DFT results

formula	space group	case	observed	theory	remark	result
tetragonal Cr1 N4 Ta4 W3	I4mm	-1.5% equibiaxial strain in (001)	-	HISS	doubtful	energy relative to the unstrained cell 13.12 meV/atom
orthorhombic gallia (Ga2O3)	Pnma	+2.25% uniaxial deformation along [100], cell otherwise fixed	-	PET-OMat-S+D3(BJ) (machine-learned potential)	-	energy relative to the unstrained cell 4.807 meV/atom; uniaxial stress, positive in tension 5.742 GPa
orthorhombic Ge1 S1 Se1	Ima2	-	-	optB88-vdW	-	volume 28 Å³/atom
tetragonal B2 Fe2 Li1	I4/mmm	-	-	SevenNet-l3i5 (machine-learned potential)	-	shear modulus (Hill average) 53.16 GPa; Young's modulus (Hill average) 143.4 GPa; highest zone-centre vibration of the computed cell 956.1 cm⁻¹; Poisson's ratio (Hill average) 0.349
trigonal Pb3 S2 Te2 Zn1	P3m1	-	-	SevenNet-0 (machine-learned potential)	-	energy of formation -0.4 eV/atom
cubic Pb1 Pd1 Ti1	F-43m	-	-	GGA-PBEsol	doubtful	mean electronic relative permittivity 26.39; long-wavelength refractive index (mean over directions) 5.137
monoclinic C6H8N2O2	P21/c	1 GPa	-	HSE12s	-	theoretical band gap 3.2 eV
cubic Au1 F6 K1 Na1 Rb1	F-43m	-	-	SOGGA	-	density of states within about 0.2 eV of the Fermi level 0.898 states/eV per atom
tetragonal Mg5 Sn3	P4/mmm	-	-	MS2	-	density of states within about 0.2 eV of the Fermi level 0.412 states/eV per atom
VMoSiGe3	Cm	-	-	MACE-MPA-0 (machine-learned potential)	-	volume 15 Å³/atom
hexagonal C2 Ge1 P1 Ti4	P-6m2	+1% uniaxial deformation along [11-20], cell otherwise fixed	-	PET-MAD-S 1.6 (machine-learned potential)	-	energy relative to the unstrained cell 1.066 meV/atom; uniaxial stress, positive in tension 2.653 GPa
triclinic As1 In1 Na1	P-1	-	-	PET-OMAD-S (machine-learned potential)	-	bulk modulus 30 GPa
cubic As1 K1 N2	Fd-3m	-	-	r2SCAN meta-GGA	-	mean electron mass 0.25 m_e
Mn3AuN	P-4m2	-	-	r2SCAN meta-GGA	-	largest spin moment on one atom 3.439 μB
orthorhombic Ni1 Si1 V1	Pnma	-1% equibiaxial strain in (010)	Ni1 Si1 V1 (Pnma): a = 5.956 Å (powder, Guinier X-ray diffraction, on the paper's own axes)	r2SCAN meta-GGA	-	lattice constant a 5.915 Å; lattice constant b 3.535 Å; lattice constant c 6.817 Å; density 6.417 g/cm³; mean distance to the nearest neighbour 2.323 Å; shortest distance from Si to its first shell of neighbours 2.241 Å
rhombohedral As2 Ga4 In3 P5	R3m	+3% biaxial (0001) strain at constant perpendicular cell length	-	GGA-PBEsol	-	energy relative to the unstrained cell 19.86 meV/atom; mean in-plane stress, positive in tension 4.397 GPa
trigonal Cr1 Mo1 N4 Ru2	P3m1	-	-	WC	-	theoretical band gap 0.0 eV
tetragonal Na3 O4 Rh1	I4/mmm	-	-	AM05	-	density of states within about 0.2 eV of the Fermi level 0.597 states/eV per atom; spin polarisation near the Fermi level 90.45 %; largest spin moment on one atom 0.935 μB
RhPdBi	P4/nmm	-	-	r2SCAN meta-GGA	-	density of states within about 0.2 eV of the Fermi level 0.327 states/eV per atom
monoclinic Ag1 F4 Ni1	C2/m	at the lattice parameters of PdAgF4	-	PBEsol+DMFT	-	largest lasting moment of a d shell in the paramagnet 1.861 μB; largest instantaneous moment of a d shell 1.900 μB
ZrFeCo4	F-43m	-2.4% biaxial strain in the (001) plane	-	PBEsol+DMFT	-	largest lasting moment of a d shell in the paramagnet 2.517 μB; largest instantaneous moment of a d shell 2.735 μB
rhombohedral C7 Nb2 Ta3 V2	R3m	[0001] axis strained uniaxially by +1.6%	-	PET-OMAD-S (machine-learned potential)	-	volume 10 Å³/atom
cubic Ir2 Ta1	Fd-3m	-	-	r2SCAN+rVV10	-	theoretical band gap 0.0 eV
tetragonal Au2 Cs3 I1	P4/mmm	-	-	GGA-PBEsol	-	energy of formation -0.7 eV/atom